At the vdW-DF-cx level, Au₂Co₇ [P-31m] (lattice fixed to that of Pd₇Au₂) shows an average DOS within approximately ±0.2 eV of the Fermi level of 1.143 states/eV per atom, a spin polarization near the Fermi level of -70.42 % and a largest atomic spin magnetic moment of 1.851 μB.
As measured, Co2MnSn (Fm-3m) has a volume of 13.57 Å³/atom (diffraction). According to DFT-PBEsol, Heusler Co₂MnSn has a volume of 13 Å³ per atom.
At the hybrid DFT (HSE06) level, Ni₁₃Pd₃ [P-6m2] (P = 2.5 GPa) shows an average DOS within approximately ±0.4 eV of the Fermi level of 0.393 states/eV per atom, a spin polarization near the Fermi level of -49.22 % and a largest atomic spin magnetic moment of 1.117 μB.
According to DFT-PBEsol, Cs₃Se₄Ta [I-42m] has an effective mass of electrons of 0.87 mₑ.
According to PET-OMAD-S (machine-learned potential), PbHg3S2Se2 [Pmm2] (Amm2 order) has a max. Γ phonon freq. (computed cell) of 242.5 cm^-1 and an energy relative to the ordered Fmm2 structure of 6.162 meV atom⁻¹.
At the PET-OMat-S (machine-learned potential) level, Cd₄SSeTe₂ [Amm2] shows an energy relative to the ordered Pmm2 structure of 1.438 meV atom⁻¹.
At the M06-SX level, CuFe₅Se₈ [F-43m] (remark: doubtful: the run may have ended in a false, metastable or unconverged electronic or spin state) shows a net magnetic moment μ of 0.5 μ_B/atom.
At the DFT-PBEsol level, Ge₂O₈TaY [I-4m2] (ε_[001] = +1.5%, uniaxial) (remark: doubtful) shows a hole conductivity effective mass (directional harmonic mean) of 2.705 mₑ.
At the r2SCAN+rVV10 level, MoTe₈W₃ [Imm2] (+2% biaxial strain parallel to (010)) shows an elastic strain energy of 9.694 meV atom⁻¹ and a mean in-plane stress σ∥ (positive = tensile) of 2.972 GPa.
At the hybrid DFT (HSE06) level, Cd₂Mg₂S₅Zn [R3m] (lattice fixed to that of Mg₂Cd₂ZnSe₅) shows a calculated minimum direct energy gap of 2.071 eV.
According to hybrid DFT (HSE06), Pb4Sn3S6Se [Cm] (+2% uniaxial strain along [010]) has a volume of 27 Å³ per atom.
In experiments on unstrained SnV3 (Pm-3n), the volume is 15.39 Å³/atom (diffraction). At the BEEF-vdW level, A15 SnV₃ (ε_[111] = -3.6%, uniaxial) shows a volume of 15 Å³ per atom.